Computed values

With r2SCAN meta-GGA, we obtain for La5B4N9 [Pbcm, #57] a thermal-conductivity-weighted median phonon mean free path at 300 K from r2SCAN BTE calculations of 26.7 nm and a 4-phonon to total scattering rate ratio for heat-carrying modes (phonon BTE, r2SCAN, 300 K) of 11.6 %.

Calculations on TiW3 [Immm, #71] with the Boltzmann equation for a metal (on r²SCAN's electron-phonon coupling, with PBEsol's spin-orbit correction) yield a conduction-electron mean free path at 300 K calculated with r2SCAN plus any correction for spin-orbit interaction of 8.6 nm, a phonon-limited electrical resistivity at 300 K (r2SCAN, including any spin-orbit correction) of 13.83 μΩ·cm, a r2SCAN square-wire resistivity ρ (w = 8 nm, T = 300 K, any SOC correction included) of 20.3 μΩ·cm, a r2SCAN Drude scattering time τ of electrons at 300 K, including any SOC correction of 12.8 fs, a ratio of the largest to the smallest principal resistivity of 1.86 and a phonon-limited resistivity along the most conductive direction at 300 K of 10.71 μΩ·cm.

Calculations on AgZnInSe3 [Cc] with r²SCAN+rVV10 yield a net magnetization of 0.00 μB per atom.

Calculations on MgRh6P4 [P-6m2, #187] with r2SCAN meta-GGA yield a modulus of rigidity (G) of 57 GPa and a Young modulus of 158 GPa.

With r2SCAN meta-GGA, we obtain for Cs2SiAs2 [Ibam, #72] an atomic volume of 36.2 A^3/atom. When it is measured, the volume is 35.06 Å³/atom (diffraction).

Calculations on the (3 1 1) face of spinel MgSc2Te4 with r2SCAN meta-GGA yield a surface energy σ of 0.52 J/m^2.

With r2SCAN meta-GGA, we obtain for Sr2Ag5Cd5 [Pmmm] a ρ(300 K) of 12.6 μΩ·cm.

Calculations on Gd2GaSbO7 [Imma] with r2SCAN meta-GGA yield a bulk elastic modulus of 188 GPa.

Calculations on the (0 0 1) face of ScHf2Sn [Cmcm, #63] with r2SCAN meta-GGA yield a vacuum work function of 3.92 eV.

With r2SCAN meta-GGA, we obtain for SrPt6P2 [Pa-3, #205] an ωp,mid/ωp,max (principal values) of 1, an α_sol (flat surface) of 45 %, a visible light transmittance of a film 10 nm thick of 27 %, a LSPR quality factor −ε′/ε″ (λ = 532 nm) of 0.00, an optical reflectance for 532 nm light of 47 % and a polarization contrast in reflectance at 532 nm of 0 points.

Calculations on KAgO [I4/mmm, #139] with r2SCAN meta-GGA yield a static dielectric constant κ of 5.9.

With r²SCAN+rVV10, we obtain for the (121) surface of DyAlO3 [Pnma] (remark: 4f levels left out) an ionization potential (IP) of 6.74 eV.

Calculations on the (010) surface of Gd2Ni2In [Cmmm] with r2SCAN meta-GGA yield a surface energy σ of 1.18 J/m^2.

With r²SCAN+rVV10, we obtain for GaGeS3 [P-31m, #162] a modulus of rigidity (G) of 19 GPa and a Young modulus of 48 GPa.

With r²SCAN+rVV10, we obtain for In2SnSe4 [Pnma, #62] a ρ_calc of 6.26 g cm⁻³, an energy relative to the most stable decomposition products of 17 meV/atom and a cohesive energy of 3.40 eV atom⁻¹.

With r2SCAN meta-GGA, we obtain for Si2Se [Cmcm, #63] a theoretical Eg^dir of 0.14 eV.

Calculations on Zr6Ru7Ga16 [Fm-3m, #225] with r²SCAN, with independent particles yield a 365 nm k value of the film of 1.87 and a 365 nm refractive index (RI) of the film of 2.49.

Calculations on chalcopyrite CuInSe2 [I-42d] with r2SCAN meta-GGA yield a modulus of rigidity (G) of 23 GPa and a Young modulus of 62 GPa. As measured, it has a shear modulus of 21.81 GPa (polycrystal, 295 K, from pulse-echo speeds of sound) and a Young's modulus of 68.8 GPa (chalcopyrite, ultrasound).

Calculations on NiO [Fm-3m, #225] (start: HSE06) with spin-polarised G0W0 from HSE06 (with r²SCAN+U's spin-orbit coupling added) yield an Eg (HSE06+G0W0+SOC) of 5.00 eV, a splitting between majority- and minority-spin CBMs (HSE06-based G0W0, SOC included) of 0.00 eV and an onset of unoccupied d states measured from EC (G0W0+SOC, HSE06 starting point) of 0.54 eV.

Calculations on Cu3SiTe4 [I-42m, #121] with Eliashberg theory (on r²SCAN's linear response, with PBEsol's spin-orbit correction) yield a Sommerfeld coefficient γ (r2SCAN, SOC-corrected where applicable) of 12.83 mJ/(mol K²), an anisotropic Migdal–Eliashberg critical temperature Tc (r²SCAN, SOC-corrected where applicable) of 0.0 K, a λe-ph of 0.26, a Tc (isotropic Migdal–Eliashberg) of 0.0 K, a λ × mean-squared phonon energy from r2SCAN (SOC correction included, if any) of 81 meV² and a r2SCAN logarithmically averaged phonon energy ħω_log, with the spin-orbit coupling correction if any of 11.0 meV.

With r2SCAN meta-GGA, we obtain for Mo3Fe3C [Fd-3m, #227] a net magnetization of 1.08 μB per atom.

With r2SCAN meta-GGA, we obtain for D022 TiAl3 an ωp,mid/ωp,max (principal values) of 1, an α_sol (flat surface) of 47 %, a visible light transmittance of a film 200 nm thick of 0.00 %, a LSPR quality factor −ε′/ε″ (λ = 555 nm) of 0.00, an optical reflectance for 555 nm light of 57 % and a polarization contrast in reflectance at 555 nm of 5 points.

With r²SCAN+rVV10, we obtain for HfSe2 [P-3m1, #164] a κ_lat along the a axis at 300 K from the phonon Boltzmann equation in r2SCAN of 11.35 W/(m K), a lattice thermal cond. κ_latt ∥ b (T = 300 K, r2SCAN, Boltzmann eq.) of 11.35 W/(m K), a lattice thermal conductivity κL in the c direction at 300 K from the phonon BTE with the r2SCAN functional of 2.16 W/(m K), a thermal-conductivity-weighted median phonon mean free path at 300 K from r2SCAN BTE calculations of 69.0 nm, an average lattice thermal conductivity κL at 300 K without isotope scattering (Boltzmann transport equation, r2SCAN) of 8.37 W/(m K) and a 4-phonon to total scattering rate ratio for heat-carrying modes (phonon BTE, r2SCAN, 300 K) of 6.6 %.

Calculations on Ba3ZnGa [Cmcm, #63] with r²SCAN+rVV10 yield a transport spin polarization (negative if minority spins dominate) of 0.00 %, an RMS Fermi velocity vF,rms of 4.45 10⁵ m/s, a lowest plasma frequency ωp along any direction of 1.54 eV, a ρ0λ of 29.3 10⁻¹⁶ Ω m², a resistivity–mean free path product along the most favorable axis of 21.0 10⁻¹⁶ Ω m² and a (ρλ)_max (worst axis) of 105.8 10⁻¹⁶ Ω m².